According to DFT (LDA), orthorhombic TiSi in No. 65 has a cell volume per atom of 13.7 Å³ per atom. According to DFT-PBE, Ta2TiVB4 in P2/m has a cell volume per atom of 11.4 Å³ per atom. According to PET-OMAD-S (machine-learned potential), monoclinic Ni3PdGeSi3 in No. 6 (-1% equibiaxial strain in (100)) has a cell volume per atom of 12.7 Å³ per atom. At the DFT-PBEsol level, SnZn3O4 in P4/mmm shows a cell volume per atom of 11.6 Å³ per atom. At the SevenNet-0 (machine-learned potential) level, rhombohedral Ni3Co3FeMn in No. 166 (+1.6% equibiaxial strain in (0001)) shows a cell volume per atom of 11.3 Å³ per atom. At the PET-OMat-S (machine-learned potential) level, tetragonal CuCoTi2 in No. 123 (+2% [100] uniaxial strain) shows a cell volume per atom of 13.8 Å³ per atom. According to PET-MAD-S 1.6 (machine-learned potential), hexagonal GaLuO3 in No. 194 (-2.4% equibiaxial strain in (11-20)) has a cell volume per atom of 11.6 Å³ per atom. According to MACE-MPA-0 (machine-learned potential), CuInTe2 in I-42d has a cell volume per atom of 31.3 Å³ per atom. When it is measured, the volume is 29.33 Å³/atom (diffraction). According to DFT-PBE, tetragonal In2NAs in No. 115 (under an applied pressure of 4 GPa) has a cell volume per atom of 21.0 Å³ per atom. At the DFT-PBE level, monoclinic Al3ScIn4N8 in No. 8 shows a cell volume per atom of 13.7 Å³ per atom. According to DFT-PBEsol, TiTaVSi6 in P2 (+2% uniaxial strain along [010]) has a cell volume per atom of 13.8 Å³ per atom. According to DFT (LDA), Cs2SiF6 in Fm-3m has a cell volume per atom of 17.2 Å³ per atom. Measurements on Cs2SiF6 (Fm-3m) find a volume of 19.52 Å³/atom (diffraction).